Simulation summary

K₄Li₄Te₃S (I4mm, tetragonal); PBEsol; density: 3.038 g/cm³; mean distance to the nearest neighbour: 2.884 Å; lattice constant a: 6.613 Å; lattice constant c: 14.97 Å; mean distance from Te to its 4 nearest neighbours: 2.837 Å; mean distance from S to its 4 nearest neighbours: 2.502 Å
A7 Sb, at 2 GPa; PBEsol+D3 (remark: doubtful); density of states within about 0.2 eV of the Fermi level: 0.116 states/eV per atom
Al₂AsP (P4̄m2, tetragonal), 1 + 1 superlattice; PET-OMAD-S (machine-learned potential); mean lattice thermal conductivity at 300 K: 47.99 W/(m K); lattice thermal conductivity across the c axis at 300 K: 50.15 W/(m K); lattice thermal conductivity along the c axis at 300 K: 43.67 W/(m K); mean lattice thermal conductivity at 300 K with a single isotope of each element: 47.99 W/(m K)
Sc₂GaC₂ (I4/mmm, tetragonal); AM05; density of states within about 0.2 eV of the Fermi level: 0.413 states/eV per atom
TaNi₂Ga (Fm3̄m, cubic); PBEsol; calculated band gap: 0.0 eV
SiGe (P6̄m2, hexagonal), -3.6% biaxial strain in the (10-10) plane; BLYP; energy relative to the unstrained cell: 31.52 meV/atom; mean in-plane stress, positive in tension: -6.340 GPa
B2PSb (R3m), -3% uniaxial strain along [0001]; PBE0@PBE; calculated band gap: 1.7 eV
hexagonal close-packed La, -2.25% biaxial strain in the (10-10) plane, other dimensions held; WC; density of states within about 0.2 eV of the Fermi level: 1.773 states/eV per atom
rock-salt YS; PBE; density of states within about 0.2 eV of the Fermi level: 0.449 states/eV per atom; mean Fermi velocity: 8.953 10⁵ m/s
B2 LuMg (Pm3̄m, cubic); PBEsol (remark: without LO-TO splitting); top optical phonon: 226 cm-1
SrMg2N2 (P-3m1), +0.8% uniaxial strain along [11-20]; PBEsol; energy relative to the unstrained cell: 0.455 meV/atom; uniaxial stress, positive in tension: 1.331 GPa
rock-salt NaBr; GW (G0W0 from PBE); calculated band gap: 6.8 eV; vs experimental value: band gap 7.1 eV
L10 PtZn (P4/mmm, tetragonal), at 5 GPa; optB88-vdW; volume: 14 Å³/atom; vs experimental value: PtZn (P4/mmm) at ambient pressure: volume 14.40 Å³/atom (diffraction)
wurtzite InN (P6₃mc, hexagonal), +4.5% biaxial strain in the (0001) plane; PBEsol; bulk modulus: 102 GPa; vs experimental value: unstrained InN (wurtzite, P63mc): bulk modulus 125 GPa (X-ray diffraction)
TiH₂ (I4/mmm, tetragonal), on the lattice of ZrH2; LDA; resistivity times mean free path, ρλ (in the basal plane): 21.30 10⁻¹⁶ Ω m²; resistivity times mean free path, ρλ (along c): 18.38 10⁻¹⁶ Ω m²
3R-CuAlO₂; PET-OMat-S (machine-learned potential); volume: 10 Å³/atom; vs experimental value: volume 10.04 Å³/atom (diffraction)
zinc-blende SnC; HSEsol; calculated smallest direct gap: 1.633 eV
GeSi3 (R3m); TPSS; volume: 21 Å³/atom
Bi₂O₂Se (I4/mmm, tetragonal), +2.25% biaxial strain in the (001) plane; PBEsol; strain normal to the (001) plane: -1.671 %
rock-salt ScS, +0.8% uniaxial strain along [001]; r2SCAN; resistivity times mean free path, ρλ (in the basal plane): 8.560 10⁻¹⁶ Ω m²; resistivity times mean free path, ρλ (along c): 8.750 10⁻¹⁶ Ω m²; energy relative to the unstrained cell: 0.817 meV/atom; uniaxial stress, positive in tension: 1.826 GPa
WTaCuAl₅ (P4/mmm, tetragonal); PBEsol (remark: without LO-TO splitting); top optical phonon: 378 cm-1
HfWMoC₂ (R3m, rhombohedral); PBEsol; energy of formation: -0.2 eV/atom
TiAgCuRu (P4mm, tetragonal); MACE-MPA-0 (machine-learned potential) (remark: without LO-TO splitting); top optical phonon: 198 cm-1
Ag (Fm3̄m, cubic); AM05; volume: 17 Å³/atom; vs experimental value: volume 17.06 Å³/atom (diffraction)